Simulation summary

CaFeSi₂O₆ (C2/c, no. 15) by BEEF-vdW => Fe spin magnetic moment m_s 3.44 μB
zinc-blende GaAs by HSE06 hybrid DFT => calculated E_gap 1.27 eV; vs lab value: band gap = 1.42 eV (zincblende, 297 K, earlier measurement quoted from literature)
VOCl (Pmmn, no. 59) by vdW-DF3-opt2 => cell volume per atom 15.3 Å3/atom; vs lab value: volume = 16.44 Å³/atom (diffraction)
B20 FeGe (P213) by HSE06 hybrid DFT => cell volume per atom 14.0 Å3/atom; vs lab value: volume = 12.89 Å³/atom (diffraction)